Simulation summary

Q: What does EAM (force field) give for FeCu3PtPd4 [#42]?
A: The bulk modulus B is 150 GPa.

Q: What does rVV10 give for a 2D sheet of Ta2W3S10 [#8] (2 monolayers)?
A: The D(E) averaged from about 0.2 eV below to about 0.2 eV above EF is 0.350 states/eV per atom.

Task: estimate the PBE0 result for a neutral Au-on-Cs antisite in Cs2AuMnBr6 [#139] (simulation box of 30 atoms) (remark: doubtful).
Answer: calculated largest gap near EF 1.309 eV

Task: estimate the PBEsol result for Mg3DyY2ZnSi2 [#38].
Answer: average bond length from Dy to its 15 closest atoms 3.327 Å

Q: What does r2SCAN give for a (11-20) surface slab of LiYbPb (ca. 10 Å thick, outermost lithium exchanged for silver)?
A: The E_vac − EF is 3.87 eV.

Q: What does PBEsol give for Ni substituting for Ru in V2MoRu [P4/mmm] (1 in 8)?
A: The D(E) averaged from about 0.4 eV below to about 0.4 eV above EF is 0.735 states/eV per atom.

Task: estimate the vdW-DF-cx result for neutral interstitial N in Hf3N2O3 [#36] (simulation box of 32 atoms) (remark: doubtful).
Answer: calculated largest gap near EF 1.610 eV

Q: What does mBEEF give for substitutional Nb on the Si site in CuSiO3 [#51] (1 in every 8 substituted) (remark: not the ground state)?
A: The calculated largest gap near EF is 1.350 eV and the calculated E_LUMO − E_HOMO is 0.000 eV.
When undoped CuSiO3 (dehydrated dioptase, R-3) is measured, the band gap is 3.52 eV (powder, 300 K, UV-VIS reflectance).

Q: What does PBE0 give for Cd substituting for Mn in CsMnTe2 [P-1] (1 in 8)?
A: The calculated largest gap near EF is 0.611 eV, the calculated E_LUMO − E_HOMO is 0.000 eV, the total spin moment ms of the cell is 3 μ_B and the largest on-site spin moment is 4.229 μ_B.

Task: estimate the PBEsol result for substitutional Fe on the Zn site in wurtzite ZnTe [#186] (doped with 5.56% iron).
Answer: total spin moment ms of the cell 4 μ_B and largest on-site spin moment 3.147 μ_B

Q: What does HSE06 give for a neutral Ba vacancy in Ba3ZnO4 [R-3c] (32-atom cell, from the pure elements) (remark: doubtful: it includes the strain energy of another functional's geometry)?
A: The defect formation energy is 7.20 eV.

Q: What does r2SCAN give for Ti5Rh4Pt [#123]?
A: The average volume per atom is 14.9 A^3/atom.

Task: estimate the HSE06 result for Li2BaSrBi2 [#12].
Answer: calculated band-gap energy 1.01 eV

Q: What does PET-OMat-S (machine-learned potential) give for Ir4CoRu4 [Imm2]?
A: The bulk modulus B is 299 GPa.

Task: estimate the TASK result for a (110) slab of Ga3N2P [#36] (film thickness 10.2 Å).
Answer: E_vac − E_CBM 3.12 eV

Q: What does rVV10 give for Pd substituting for Ag in AgNCO [P21/m] (1 in 8)?
A: The cell parameter a is 3.288 Å, the b-axis lattice constant is 6.315 Å, the mean distance between the dopant and its 2 nearest neighbours is 2.063 Å and the atomic volume change ΔΩ/Ω0 is -1.330 %.

Q: What does MACE-MPA-0 (machine-learned potential) give for Sr2NiRu3Ge4 [#21]?
A: The bulk modulus B is 78 GPa.

Task: estimate the LDA result for a (010) slab of MgRuGa2 [#14] (film thickness 11.1 Å) (remark: doubtful: it includes the strain energy of another functional's geometry).
Answer: γ_surf 1.86 J m-2

Task: estimate the r2SCAN result for LaRhSn [#189].
Answer: cell parameter a 7.522 Å, c 4.231 Å, crystallographic density Dx 8.662 g/cm^3, nearest-neighbor distance averaged over all atoms 2.922 Å and smallest interatomic separation 2.803 Å
In experiments on LaRhSn (P-62m), a = 7.487, c = 4.222 Å (powder X-ray diffraction).

Task: estimate the HSE06 result for BaCo2F6 [P-31m].
Answer: largest on-site spin moment 2.742 μ_B

Q: What does HSE06 give for substitutional Te on the In site in B1 InN (1 in every 16 substituted)?
A: The calculated E_LUMO − E_HOMO is 0.000 eV.

Q: What does MN15-L give for substitutional N on the C site (site 5 of 5) in WTi2Si2C5 [#160] (doped with 5% nitrogen) (remark: doubtful: a reported test of magnetic order or of stability may not show what is said of it)?
A: The D(E) averaged from about 0.4 eV below to about 0.4 eV above EF is 0.172 states/eV per atom.

Q: What does r2SCAN give for a (001) slab of KCl3 [#2] (film thickness 7.6 Å)?
A: The ionization potential is 7.36 eV.

Q: What does r2SCAN give for a (100) slab of InGaAl3P5 [#44] (film thickness 7.8 Å)?
A: The ionization potential is 5.71 eV.

Q: What does HSE06 give for a (101) slab of AgBiF4 [#123] (film thickness 13.0 Å)?
A: The calculated band-gap energy is 4.10 eV.

Q: What does r²SCAN+D3(BJ) give for a sheet of Bi2Sb4SeTe8 [Cm] (1 layer)?
A: The formation energy per atom is -0.13 eV/atom.

Q: What does PBEsol give for V5P3 [#193]?
A: The D(E) averaged from about 0.4 eV below to about 0.4 eV above EF is 0.875 states/eV per atom.

Task: estimate the PBEsol result for a neutral Zn vacancy (site 3 of 3) in Sr4Zn3Ga [Pmm2] (32-atom cell).
Answer: D(E) averaged from about 0.4 eV below to about 0.4 eV above EF 0.844 states/eV per atom

Task: estimate the r2SCAN result for BaZnSeS [#10].
Answer: formation energy per atom -1.55 eV/atom

Task: estimate the r2SCAN result for substitutional Br on the Te site in Pb3S2Te [#2] (1 in every 4 substituted).
Answer: cell parameter a 4.371 Å, b-axis lattice constant 7.537 Å, c 11.49 Å, mean distance between the dopant and its 6 nearest neighbours 3.262 Å and atomic volume change ΔΩ/Ω0 0.176 %

Task: estimate the HSE06 result for a neutral Cu vacancy in CuGeF6 [P-1] (32-atom cell).
Answer: calculated largest gap near EF 3.171 eV, calculated E_LUMO − E_HOMO 0.049 eV, total spin moment ms of the cell 5 μ_B and largest on-site spin moment 1.316 μ_B

Q: What does PBEsol give for substitutional Ba on the K site in KTaO3 [#15] (1 in every 8 substituted)?
A: The total spin moment ms of the cell is 1 μ_B and the largest on-site spin moment is 0.176 μ_B.